Simulation summary

According to PBE, cubic gallium nitride has a volume of 12 Å^3/atom. When GaN (P63mc) is measured, the volume is 11.52 Å³/atom (diffraction).

At the PBE level, the (11-20) surface of Pb3S2Se (P-3m1) (8.6 Å film) shows a nearest-neighbor distance averaged over all atoms of 2.773 Å, a slab thickness between the outermost nuclei of 6.513 Å and a shortest interatomic distance of 2.743 Å.

At the PBEsol level, the (010) surface of Hf2ZrTi2N5 (Imm2) (film 8.8 angstroms in thickness) shows a surface formation energy of 1.6 J/m².

At the PBE+D3(BJ) level, WMoS2Te2 (Cm) (remark: without LO-TO splitting) shows a highest-frequency Γ mode without LO–TO splitting of 403 cm^-1.